compound & symmetry & case & experimental value & functional & remark & volume per atom [Å³/atom] \\
\hline
In$_{4}$Te$_{2}$SeS & P3m1 & ε_[11$\bar{2}$0] = -0.5%, uniaxial & - & PBE+D3 & - & 33 \\
LaGa2 & P6/mmm & - & volume = 23.72 Å³/atom (293 K, diffraction) & DFT (PBE) & - & 24 \\
AgCd & P4/mmm & - & AgCd (Pm-3m): volume = 18.46 Å³/atom (diffraction) & PET-OMat-S (machine-learned potential) & doubtful: it relaxed to a cell whose proportions differ from the given one's by over 8% & 19 \\
GeBi2Te4 & R3m & - & GeBi2Te4 (R-3m): volume = 29.61 Å³/atom (diffraction) & r2SCAN+rVV10 & - & 33 \\
AuTlTe$_{2}$ & I$\bar{4}$m2 & (001) plane strained biaxially by -0.75% & - & MACE-MPA-0 (machine-learned potential) & - & 31 \\
Hf$_{3}$Mo$_{3}$C$_{2}$N$_{4}$ & P3m1 & - & - & DFT (LDA) & - & 11 \\
ZnTiO$_{3}$ & Pna2$_{1}$ & (001) plane strained biaxially by +1.5% & - & rigid-ion Morse (force field) & doubtful & 10 \\
VN & Fm$\bar{3}$m & - & volume = 8.77 Å³/atom (diffraction) & CHGNet 0.3.0 (machine-learned potential) & - & 9 \\
CdZnSSe & P3m1 & -0.75% biaxial strain in the (0001) plane & - & PBEsol+D3(BJ)+U & - & 22 \\
α-B & R-3m & +1.5% uniaxial strain along [1-100] & unstrained B (R-3m): volume = 7.32 Å³/atom (diffraction) & DFT (PBEsol) & - & 7 \\
Bi$_{2}$TeSe & P3m1 & - & - & PET-MAD-S 1.6+D3(BJ) (machine-learned potential) & - & 32 \\
CoNiAl$_{2}$ & P4/mmm & - & - & DFT (PBEsol) & - & 11 \\
Li2ScInO4 & I-4m2 & - & - & DFT (PBEsol) & - & 10 \\
SbIn$_{2}$Bi$_{3}$ & P$\bar{6}$m2 & (10$\bar{1}$0) plane strained biaxially by -1.5% & - & CHGNet 0.3.0 (machine-learned potential) & - & 34 \\
half-Heusler LiMgBi & - & - & - & MACE-MPA-0 (machine-learned potential) & - & 26 \\
Na$_{2}$NiO$_{2}$ & Immm & ε_[100] = +1%, uniaxial & unstrained Na2NiO2 (Cmc21): volume = 11.84 Å³/atom (diffraction) & DFT (LDA) & - & 12 \\
PdNiBi2 & P-3m1 & - & - & vdW-DF-C09 & - & 21 \\
GaAlP$_{2}$ & Cm & (010) plane strained biaxially by +1% & - & MACE-MPA-0 (machine-learned potential) & - & 21 \\
Pb$_{2}$AsPS$_{6}$ & C2/m & - & - & PET-MAD-S 1.6 (machine-learned potential) & - & 21 \\
HgZnTe$_{2}$ & R3m & (11$\bar{2}$0) plane strained biaxially by +2% & - & PET-OMat-S+D3(BJ) (machine-learned potential) & - & 32 \\
211 MAX phase Zr$_{2}$AlC & - & at 3 GPa & - & DFT (r2SCAN) & - & 17 \\
TiSi2O6 & C222 & -2% uniaxial strain along [100] & - & rigid-ion Morse (force field) & - & 15 \\
B2 AlNi & Pm-3m & - & volume = 11.96 Å³/atom (diffraction) & SCAN & - & 12 \\
V & Im-3m & - & volume = 13.88 Å³/atom (diffraction) & revPBE & - & 14 \\